Calculated properties

Y3CoO6 in Cmc21 by HSE06 => calculated band-gap energy 3.32 eV
tetragonal BaNd2CuO5 in P4/mbm by HSE06 (remark: 4f levels left out) => calculated band-gap energy 3.60 eV
monoclinic Ag2HgGeTeSe3 in Cm by r2SCAN+rVV10 => calculated band-gap energy 0.00 eV
sarcopside-type Fe3(PO4)2 by r2SCAN+U => calculated band-gap energy 3.22 eV
monoclinic Mg3V2O8 in C2/m by HSE06 => calculated band-gap energy 4.65 eV [measured: Mg3V2O8 (Cmce): optical gap 3.85 eV (fundamental absorption boundary, optical absorption)]
RbAu3In4 in P4/mmm by r2SCAN => calculated band-gap energy 0.00 eV
cubic Tl4MgI6 in Im-3m by HSE06 => calculated band-gap energy 3.00 eV
GaAlSb2 in R3m by DD-RSH-CAM with spin-orbit coupling => calculated band-gap energy 0.94 eV
orthorhombic Li2SiS3 in Cmc21 by HSE06+D3 => calculated band-gap energy 4.15 eV
hexagonal Al5C3N in P63/mmc by GW (G0W0@r2SCAN) => calculated band-gap energy 2.65 eV [measured: Al5C3N (alloy, P63/mmc): band gap 2.2 eV]
La2N2S in C2/c by HSE06 => calculated band-gap energy 1.25 eV
InGa3N4 in Cm by HSE06 => calculated band-gap energy 2.21 eV [measured: In0.25Ga0.75N (alloy, wurtzite, P63mc): band gap 2.71 eV (film, spectroscopic ellipsometry)]
defect chalcopyrite HgGa2Se4 by r2SCAN+rVV10 => calculated band-gap energy 1.41 eV [measured: band gap 1.95 eV (single crystal, photoelectric measurements)]
tetragonal LiZn2AlSe4 in I-42m by HSE06 => calculated band-gap energy 3.06 eV
tetragonal CaMg3SiN4 in I41/a by r2SCANh => calculated band-gap energy 3.79 eV
SiS in Cmcm by B3LYP => calculated band-gap energy 1.58 eV
orthorhombic ZrSnTe4 in Cmc21 by HSE06+D3 => calculated band-gap energy 0.43 eV
rock-salt RbI in Fm-3m by DD-RSH-CAM with spin-orbit coupling => calculated band-gap energy 6.38 eV [measured: band gap 6.1 eV (rocksalt)]
cubic NaTaN2 in Fd-3m by HSE06 => calculated band-gap energy 0.95 eV
MgScO(BO3) in Pnma by DD-r2SCANH => calculated band-gap energy 8.09 eV
tetragonal BaCu2S2 by an optimally tuned hybrid with spin-orbit coupling => calculated band-gap energy 1.61 eV [measured: BaCu2S2 (phase not stated): band gap 2.3 eV]
LaN in R3m by r2SCAN => calculated band-gap energy 1.06 eV
cubic CsVN2 in Fd-3m by r2SCAN => calculated band-gap energy 0.77 eV
tetragonal Tm2SnTe in I41/amd by HSE06 (remark: 4f levels left out) => calculated band-gap energy 0.00 eV